PET-OMat-S (machine-learned potential) gives RuNb4VN6 (space group P3m1) a V/N of 10.6 A^3/atom.

GGA-PBEsol gives YInGa₄Al₂N₈ (space group Pm, No. 6) (ε_[100] = +1.2%, uniaxial) a V/N of 12.4 A^3/atom.

PET-OMAD-S+D3(BJ) (machine-learned potential) predicts that 2H-SnS₂ (space group P-3m1, No. 164) (+2% equibiaxial strain in (0001)) has a V/N of 21.3 A^3/atom.

GGA-PBE gives Ti₂SiGe (space group Pmmm, No. 47) (+3% equibiaxial strain in (001)) a V/N of 15.6 A^3/atom.

SevenNet-l3i5 (machine-learned potential) predicts that the gold manganese silicide AuMnSi (space group F-43m, No. 216) has a V/N of 18.5 A^3/atom.

PBE+U predicts that the potassium lithium vanadium fluoride K₃Li₂VF₉ (space group Amm2, No. 38) has a V/N of 15.1 A^3/atom.

As measured, YTaO4 (P2/c) at ambient pressure has a volume of 12.25 Å³/atom (diffraction). GGA-PBE predicts that M'-YTaO₄ (space group P2/c, No. 13) (at 7.5 GPa) has a V/N of 12.0 A^3/atom.

CHGNet 0.3.0 (machine-learned potential) gives the calcium beryllium arsenide CaBe₂As₂ (space group P-3m1, No. 164) a V/N of 17.7 A^3/atom.